Computed values

Task: estimate the HSE06 hybrid DFT result for GaNi2Ti(1 1 0) surface (P4/mmm) (slab thickness = 8.5 Å).
Answer: mean density of states in a window of roughly ±0.2 eV centred on EF 0.456 states/eV per atom

Q: What does DFT-LDA give for Mo3Nb2Ti(0 1 0) surface (Cmm2) (slab thickness = 6.8 Å) (remark: doubtful: it includes the strain energy of another functional's geometry)?
A: The surface energy is 2.96 J/m^2.

Q: What does TM give for GeLaNi2Sb(1 1 0) surface (P4/nmm) (slab thickness = 4.3 Å)?
A: The E_vac − EF is 4.03 eV.

Task: estimate the PET-OMat-S (machine-learned potential) result for Cu3RuY4(1 1 0) surface (P4/mmm) (slab thickness = 4.8 Å).
Answer: surface energy 0.95 J/m^2

Q: What does r2SCAN meta-GGA give for As3Ga3Ti10 (P-62m)?
A: The a-axis lattice constant is 7.546 Å and the unit cell dimension c is 5.186 Å.

Task: estimate the TM result for CoMoSi (Pnma) (remark: doubtful: it includes the strain energy of another functional's geometry).
Answer: E_f -0.58 eV/atom

Q: What does HSE06+D3 give for a sheet of TeSe2 (C2/m) (2 layers)?
A: The calculated lowest direct bandgap is 2.184 eV and the hole effective mass (harmonic mean over directions) is 0.329 m_0.

Task: estimate the MACE-MPA-0 (machine-learned potential) result for Au3Ca8Pd3Zn2 (Fmm2).
Answer: E_f -0.65 eV/atom

Task: estimate the TASK result for FePt3(10-11) surface (P63/mmc) (slab thickness = 9.7 Å).
Answer: E_vac − EF 4.52 eV

Task: estimate the r2SCAN meta-GGA result for CrMoPt6 (P-6m2).
Answer: compression modulus 259 GPa

Task: estimate the DFT (PBEsol) result for Mn3Pt (Pm-3m).
Answer: mean density of states in a window of roughly ±0.2 eV centred on EF 1.211 states/eV per atom, average vF 3.556 10⁵ m/s, DOS spin polarization near EF 15.87 % and maximum atom-resolved spin moment 0.538 Bohr magnetons
In the lab, Mn3Pt (Pm-3m) shows an ordered moment of 3 μB (for Mn, give or take 0.3, at 77 K, by neutron diffraction, on a powder).

Task: estimate the DFT (PBEsol) result for Cu2PSe4 (I-42m).
Answer: E_f -0.11 eV/atom

Q: What does DFT (PBEsol) give for a Na_{La} center in rhombohedral AlLaO3 (1 of 8 replaced)?
A: The a-axis lattice constant is 5.336 Å, the unit cell dimension c is 13.04 Å, the mean dopant–neighbour distance over the 12 closest atoms is 2.726 Å and the atomic volume change ΔΩ/Ω0 is -0.737 %.

Task: estimate the HSE06 hybrid DFT result for LaLu3N6Y2 (C2/m).
Answer: calculated band gap 1.01 eV

Q: What does DFT (PBEsol) give for Nb substituting for Ti in TiCo2Ga (Fm-3m) (1 in 8)?
A: The mean density of states in a window of roughly ±0.4 eV centred on EF is 0.574 states/eV per atom, the DOS spin polarization near EF is 40.30 %, the total spin magnetic moment of the cell is 8.932 Bohr magnetons and the maximum atom-resolved spin moment is 0.647 Bohr magnetons.

Task: estimate the DFT (PBEsol) result for a Ti_{Zr} center (site 1 of 2) in C2SeTeZr4 (P-6m2) (1 of 16 replaced).
Answer: mean density of states in a window of roughly ±0.4 eV centred on EF 0.256 states/eV per atom

Q: What does DFT-LDA give for the (010) surface of GeSiN2O (Cc) (8.5 Å film)?
A: The VBM depth below vacuum is 6.81 eV.

Q: What does vdW-DF2 give for a (101)-oriented slab of Pd4Si (about 9 Å thick, with silver in place of the outermost palladium)?
A: The mean density of states in a window of roughly ±0.2 eV centred on EF is 0.378 states/eV per atom.

Task: estimate the DFT (PBEsol) result for a neutral Au_{Mg} center in Au4Mg2Rh (I4/mmm) (28 atoms per supercell, pure elements as reference).
Answer: energy of formation 1.72 eV

Task: estimate the MACE-MPA-0 (machine-learned potential) result for Ba2IP(11-20) surface (R-3m) (slab thickness = 11.7 Å).
Answer: surface energy 0.50 J/m^2

Task: estimate the HSE06 hybrid DFT result for a neutral K_{i} center in AsCaK (P4/nmm) (24-atom simulation cell).
Answer: calculated widest DOS gap near the Fermi level EF 1.949 eV and calculated HOMO-LUMO gap 0.000 eV

Task: estimate the HSE06 hybrid DFT result for Al5CuRu4 (P4/m) (remark: doubtful: it includes the strain energy of another functional's geometry).
Answer: E_f -0.85 eV/atom

Q: What does DFT-LDA give for CsO8P2Ta (C2/m)?
A: The electron effective mass m* is 0.99 m_0.

Task: estimate the r2SCAN meta-GGA result for GeSiTi(0 1 0) surface (Fdd2) (slab thickness = 10.8 Å).
Answer: E_vac − EF 3.97 eV